Computed values

CsCuS2 (space group Cmcm) was studied in LDA (remark: without LO-TO splitting), where its highest optical phonon frequency at Γ equals 411 cm-1.
cubic CaF3Rb was studied in PBEsol (remark: without LO-TO splitting), where its highest optical phonon frequency at Γ equals 400 cm-1.
Within r2SCAN, HfO2 (space group P42/nmc) (at 8 GPa) (remark: without LO-TO splitting) is found to have a highest optical phonon frequency at Γ of 697 cm-1. Experiment gives HfO2 (P21/c) at ambient pressure a highest zone-centre phonon of 773 cm⁻¹ (Raman scattering).
Within rigid-ion Morse (force field), CoMgO2 (space group R-3m) (remark: without LO-TO splitting) is found to have a highest optical phonon frequency at Γ of 683 cm-1.
ordered In0.5Al0.5As0.5Sb0.5 (space group Pmm2) (lattice parameters set to GaAlAsSb values) was studied in PET-OMat-S (machine-learned potential) (remark: without LO-TO splitting), where its highest optical phonon frequency at Γ equals 348 cm-1.
Within MACE-MPA-0 (machine-learned potential), ordered Sn0.75Si0.25O2 (space group R-3) (remark: without LO-TO splitting) is found to have a highest optical phonon frequency at Γ of 708 cm-1.
ordered InGa0.5Al0.5O3 (space group Cm) was studied in MACE-MPA-0 (machine-learned potential) (remark: without LO-TO splitting), where its highest optical phonon frequency at Γ equals 687 cm-1.
anatase O2Ti ((110) in-plane biaxial strain of -1%) was studied in Buckingham (force field) (remark: without LO-TO splitting), where its highest optical phonon frequency at Γ equals 836 cm-1. Experimentally, unstrained O2Ti (anatase, I41/amd) has a highest zone-centre phonon of 639 cm⁻¹ (powder, Raman).